Compound  Symmetry  Case  Functional  Remark  Result  expt.
c-HfO2  -  -  PBEsol  doubtful  mean nearest-neighbour distance 2.174 Å; a-axis length 5.021 Å; average of the 8 shortest interatomic distances from the Hf site 2.174 Å  a = 5.12 Å (fluorite)
Ba2NF  P-3m1  +3% biaxial strain in the (0001) plane  PBE  -  electron effective mass m* 0.32 m₀  -
Ta6AsP5  P-62m  +1% uniaxial strain along [0001]  PET-OMat-S (machine-learned potential)  -  strain energy 1.138 meV atom⁻¹; uniaxial stress σ (positive in tension) 2.294 GPa  -
KNaNiF4  Fmm2  -0.5% biaxial strain in the (001) plane  PBE  -  electron effective mass m* 8.87 m₀  -
WC-type MoN  -  -  PBE  -  mean atomic volume 10.2 Å³/atom  MoN (P63mc): volume 10.01 Å³/atom (diffraction)
cubic perovskite AlBiO3  Pm-3m  -  PBEsol+D3  -  electron effective mass m* 0.19 m₀  -
Mo2ReS6  Cm  -3% biaxial strain in the (001) plane  PBE+D3(BJ)  -  average DOS within approximately ±0.2 eV of the Fermi level 0.347 states/eV per atom; strain energy 17.97 meV atom⁻¹; mean biaxial stress (tension positive) -6.831 GPa  -
3R-WS2  -  at 1 GPa  PBE+D3(BJ)  without LO-TO splitting  highest phonon wavenumber at q = 0 (without LO–TO splitting) 435 cm⁻¹  WS2 (P63/mmc): highest zone-centre phonon 438 cm⁻¹ (at 300 K, by infrared reflectance, on a pressed pellet)
WReS3Se  P3m1  -  PBE+D3(BJ)  -  density 8.475 g/cm^3; mean nearest-neighbour distance 2.420 Å; a-axis length 3.177 Å; c-axis lattice parameter 24.44 Å; average of the 6 shortest interatomic distances from the W site 2.440 Å  -
GeS  R3m  -4.5% biaxial strain in the (0001) plane, other dimensions held  MACE-MPA-0 (machine-learned potential)  -  strain energy 34.68 meV atom⁻¹; mean biaxial stress (tension positive) -6.301 GPa  -
ordered Sn0.25Si0.75  R3m  -  HSE06@PBE  doubtful: the step to a band edge, which was taken from another method's bands, may not hold here  computed band-gap energy 0.64 eV  -
GeSSe  -  freestanding sheet, +3% biaxial strain in its plane  LAK  -  computed minimum direct energy gap 1.257 eV  -
Co3O4  Fd-3m  +4.5% biaxial strain in the (001) plane, other dimensions held  PBE  doubtful  lowest zone-center optical phonon frequency (negative if imaginary) 139.3 cm⁻¹  -
GaB2N2P  P3m1  at 12 GPa  GLLB-SC  -  computed band-gap energy 1.15 eV  -
Sc4Al3N7  R-3m  R-3m order with 43% unlike pairs  SCAN  doubtful: it includes the strain energy of another functional's geometry  formation energy -1.84 eV/atom  -
Ba2SnTiO6  P4/mmm  -  LDA  -  hole effective mass (harmonic mean over directions) 1.280 m₀  -